Simulation summary

At the DFT (PBE) level, L10 iron palladium(110) surface (P4/mmm) (5.7 Å thin film) shows an average DOS within approximately ±0.2 eV of the Fermi level of 1.002 states/eV per atom, a spin polarization around the Fermi energy of -72.40 % and a max. atomic spin moment ms of 3.170 Bohr magnetons.

At the DFT (PBEsol) level, MgInAlO4 (R3m) shows a hole conductivity effective mass (directional harmonic mean) of 2.507 mₑ, a Hill shear modulus of 67.33 GPa, a Young's modulus E in the Hill approximation of 178.1 GPa, a C11 of 255.5 GPa and a C12 of 132.2 GPa.

At the DFT (PBE) level, the (010) surface of CoNiGe2 (Pmn21) (5.3 Å film) shows a surface energy of 1.99 J m-2.

According to r2SCAN+D3(BJ), a 2D sheet of 3R-molybdenum disulfide (3 layers thick) (remark: doubtful) has an E_vac − E_VBM of 5.55 eV. In experiments on MoS2 (2H monolayer, P63/mmc), the ionisation energy is 6.02 eV (monolayer, UPS).

At the r2SCAN meta-GGA level, body-centered tetragonal indium shows an average DOS within approximately ±0.2 eV of the Fermi level of 0.442 states/eV per atom and a Fermi velocity averaged over the Fermi surface of 15.28 10⁵ m/s.

According to PW91, a 2D sheet of ZrAsBr (P3m1) (1-layer) has a calculated minimum direct band gap of 1.764 eV.

At the DFT (PBE) level, CoNiB2 (C2/m) shows an average DOS within approximately ±0.4 eV of the Fermi level of 0.449 states/eV per atom.

According to DFT (PBEsol), Hf2CoCuGe2 (R3m) (remark: doubtful) has a hole conductivity effective mass (directional harmonic mean) of 1.007 mₑ.

According to TPSS, a neutral B interstitial in ε-ZrH2 (I4/mmm) (24-atom cell, H-rich) (remark: doubtful: it includes the strain energy of another functional's geometry) has a defect formation energy of 1.77 eV.

According to DFT (PBEsol), In2PSb(11-20) surface (R3m) (8.9 Å thin film) has an E_vac − E_VBM of 4.88 eV.

According to DFT (PBEsol), ScHfCu2(110) surface (P4/mmm) (4.5 Å thin film) has an E_vac − EF of 3.71 eV.

At the PET-OMat-S (machine-learned potential) level, MgZn4S5 (R3m) shows a Hill shear modulus of 30.06 GPa, a Young's modulus E in the Hill approximation of 78.30 GPa, a C11 of 109.2 GPa, a C12 of 49.00 GPa, a C13 of 37.88 GPa and a C33 of 126.5 GPa.